compound & symmetry & method & result & measured \\
\hline
CuH & P63mc & MS2 & bulk modulus B 121 GPa & bulk modulus 72.5 GPa (298 K, DAC XRD compression) \\
cubic CsSnCl$_{3}$ & - & r2SCAN, corrected for spin-orbit coupling & formation enthalpy -1.63 eV/atom & - \\
PdGa & P213 & vdW-DF2 & a-axis length 5.192 Å & a = 4.89 Å (powder X-ray diffraction) \\
ScCl3 & R-3 & MACE-MPA-0 (a learned potential that was trained on PBE), at its own relaxed structure and not DFT's & formation enthalpy -2.12 eV/atom & formation enthalpy -930 kJ/mol (298 K, thermochemical tables) \\